KTiS2 (R-3m), (11-20) in-plane biaxial strain of -1.5% | DFT-PBEsol | average DOS within approximately ±0.2 eV of the Fermi level: 0.479 states/eV per atom | ⟨v_F⟩: 2.105 10⁵ m/s | degree of spin polarisation around E_F: 48.76 % | highest spin moment of any atom: 0.775 Bohr magnetons
ordered In0.2Al0.8P0.5Sb0.5 (Cm), +1.5% [010] uniaxial strain | DFT-PBE | theoretical band gap: 0.6 eV
CuZn5O6 (P3m1) | DFT-PBE | D_calc: 5.469 g cm⁻³ | mean nearest-neighbor separation: 1.992 angstrom | lattice parameter along the a axis: 3.276 angstrom | lattice constant c: 15.89 angstrom | average distance from the Cu site to its 4 nearest neighbors: 1.993 angstrom
BiSbTe3, nanosheet, biaxial in-plane strain ε = +3.2% | DFT (LDA) | lowest zone-center optical phonon frequency (negative if imaginary): 43.40 1/cm
ruthenium arsenide (Pnma), uniaxial ε_[001] = -3%, ε_⊥ = 0 | SCAN | average DOS within approximately ±0.2 eV of the Fermi level: 0.637 states/eV per atom
CH (P-3m1) | r2SCAN+rVV10 | elastic stiffness c33: 31.01 GPa | elastic stiffness c44: 6.14 GPa | Voigt-Reuss-Hill Poisson ratio ν_VRH: 0.171
LuNaH2F2 (R3m) | PBE+D3(BJ) | V/N: 13 A^3/atom
Mg3ZnCd2S3Se3 (Cm), -3% uniaxial strain along [010] | DFT-r2SCAN | maximum first-shell S–neighbour separation r_max: 2.571 angstrom | average transverse strain: 0.992 %
platinum dibismuthide (P31m) | r2SCAN+rVV10 | average DOS within approximately ±0.4 eV of the Fermi level: 0.386 states/eV per atom
Zr3Nb3CN5 (Cm) | PET-OMAD-S (machine-learned potential) | K_0: 255 GPa
rutile niobium dioxide | DFT (LDA) | V/N: 12 A^3/atom [lab value: NbO2 (I41/a): volume 11.72 Å³/atom (diffraction)]
YGaAl2N4 (P3m1) | DFT-PBE | lattice parameter along the a axis: 3.294 angstrom | lattice constant c: 10.81 angstrom | D_calc: 4.393 g cm⁻³ | mean nearest-neighbor separation: 1.959 angstrom | d_min(Y–first shell): 2.132 angstrom | maximum first-shell Y–neighbour separation r_max: 2.348 angstrom
Ba2LaSbO6 (R-3), (0001) in-plane biaxial strain of -1% | DFT-PBE | V/N: 16 A^3/atom
Fe6GaSn (P4/mmm), at 10 GPa | DFT-PBEsol | V/N: 12 A^3/atom
IrAl5 (R-3c), (0001) in-plane biaxial strain of +1.6% | DFT-PBEsol | V/N: 15 A^3/atom
BaSr2O3 (P-3m1), 17% unlike-species pairs, P3m1 ordering | DFT-PBEsol | E_rel (reference: P-3m1 ordering, 33% unlike pairs): 0.609 meV per atom
ZnGeN2 (R3m) | PET-OMat-S+D3(BJ) (machine-learned potential) (remark: without LO-TO splitting) | top zone-centre optical mode: 752 1/cm [lab value: ZnGeN2 (Pna21): highest zone-centre phonon 785.9 cm⁻¹ (single crystal, polarized micro-Raman)]
hcp copper, at p = 9 GPa | DFT-PBEsol (remark: without LO-TO splitting) | top zone-centre optical mode: 292 1/cm
ordered W0.5Mo0.5Se0.25Te1.75 (P3m1) | DFT-PBE (remark: doubtful: it includes the strain energy of another functional's geometry) | formation enthalpy: -0.2 eV per atom
silver tantalate (R-3c) | DFT-PBEsol | V/N: 12 A^3/atom [lab value: AgTaO3 (R3c): volume 12.10 Å³/atom (diffraction)]
MnCoF4 (Cmmm), +1.6% [100] uniaxial strain | MS2 | magnetization M: 0.3 μB/atom
BiGaS3 (R3c), at p = 0.5 GPa | PET-OMAD-S (machine-learned potential) | V/N: 22 A^3/atom
YSc2In3N6 (Cm) | DFT-r2SCAN (remark: doubtful) | hole eff. mass (directional harmonic avg.): 0.695 m0
ordered Sr1.5Ca1.5AuHg (Amm2), (001) biaxial strain, ε_∥ = +2%, ε_⊥ = 0 | PET-OMAD-S (machine-learned potential) | energy relative to the unstrained structure: 5.492 meV per atom | average in-plane stress (tensile positive): 1.383 GPa